Calculated properties

compound, symmetry, case, method, remark, top optical phonon [cm⁻¹], experimental value
MgPtCu4, F-43m, -, EAM (force field), without LO-TO splitting, 365, -
AgK4RbSb2, "R-3m, rhombohedral", -, SevenNet-0+D3(BJ) (machine-learned potential), without LO-TO splitting, 188, -
TiCu3, Pmmn, -1% uniaxial strain along [010], PET-OMAD-S (machine-learned potential), without LO-TO splitting, 270, -
SrMg2Pt, R3m, -, SevenNet-l3i5 (machine-learned potential), without LO-TO splitting, 274, -
Al2CdS4, "R-3m, rhombohedral", -, r²SCAN+D3(BJ), without LO-TO splitting, 593, "Al2CdS4 (I-4): highest zone-centre phonon 449 cm⁻¹ (single crystal, Raman scattering)"
AsBa3H3Mg3N2, "R3, rhombohedral", -, r²SCAN, without LO-TO splitting, 1192, -
AsBSi2, "I-42d, tetragonal", +1.5% equibiaxial strain in (001), GGA-PBEsol, without LO-TO splitting, 725, -
ordered PbSe0.8Te0.2, "R3m, rhombohedral", -, GGA-PBEsol, without LO-TO splitting, 159, -
H6Li2Pt, "Fm-3m, cubic", "+3.6% equibiaxial strain in (001), other strain components zero", GGA-PBEsol, without LO-TO splitting, 2124, -
F2SeTeY2, "C2/m, monoclinic", +1% equibiaxial strain in (010), r²SCAN, without LO-TO splitting, 429, -
Ba4ClHN2, "R-3m, rhombohedral", -, GGA-PBEsol, without LO-TO splitting, 724, -
NTi2, "R-3m, rhombohedral", -, HISS, without LO-TO splitting, 645, -
Bi2CaO6Zr, "R3, rhombohedral", -, r²SCAN, without LO-TO splitting, 647, -
LiAgTe, P-6m2, -, LDA, without LO-TO splitting, 177, -
HgO6Pt3, "Cmmm, orthorhombic", -, GGA-PBEsol, without LO-TO splitting, 669, -
Al3As3GaSb, "R3m, rhombohedral", -2.4% [1-100] uniaxial strain, GFN1-xTB (tight binding), without LO-TO splitting, 357, -